AM05 predicts that rutile titania ([110]–[001] shear strain: +1.8%) has a calculated VBM–CBM gap of 1.81 eV. Experiment gives unstrained TiO2 (rutile, P42/mnm) a band gap of 3.0 eV (bulk).
PBE+D3(BJ) gives ZrSnSSe3 (P3m1) a calculated smallest direct gap of 0.883 eV.
GFN1-xTB (tight binding) gives GeSi7 (P-43m) (remark: without LO-TO splitting) an ω_max(Γ) of 439 cm^-1.
r2SCAN predicts that PbSrTa2O6 (P4/mmm, tetragonal) (+0.75% (110) biaxial strain) has a volume of 13.3 Å³/atom.
LDA predicts that 1T-tin(IV) selenide (P-3m1, trigonal) (under uniaxial strain of -1.5% in the [1-100] direction) has a volume of 24.4 Å³/atom. Measurements on unstrained SnSe2 (P-3m1) find a volume of 25.74 Å³/atom (diffraction).
PBE predicts that AgCu2Ge (Pm, monoclinic) has a volume of 14.7 Å³/atom.
SevenNet-0+D3(BJ) (machine-learned potential) gives Li2PbGeTe4 (I-4, tetragonal) (remark: without LO-TO splitting) an ω_max(Γ) of 339 cm^-1.
PBE gives ordered Sn0.25Si0.25Ge0.5 (Cm, monoclinic) (under uniaxial strain of +2% in the [100] direction) a strain-induced change in total energy of 3.272 meV atom⁻¹ and a uniaxial stress (tension positive) of 1.946 GPa.
PBE gives Mn3NiSb3As5 (Pm) (remark: not the ground state) a net magnetic moment μ of 0.19 μB per atom.
PBE predicts that magnesium metavanadate (C2/m, monoclinic) (under uniaxial strain of +1.6% in the [100] direction) (remark: doubtful) has an effective mass of electrons of 2.82 mₑ.
rigid-ion Morse (force field) predicts that ordered Ge0.25Si0.75O2 (C2/m, monoclinic) (+2% (010) biaxial strain, out-of-plane dimension fixed) has a strain-induced change in total energy of 11.57 meV atom⁻¹ and an average in-plane stress (σxx + σyy)/2 (tensile > 0) of 10.02 GPa.
PBEsol gives CrVP2 (P-3m1, trigonal) (lattice fixed to that of CrVAs2) a calculated VBM–CBM gap of 0.00 eV.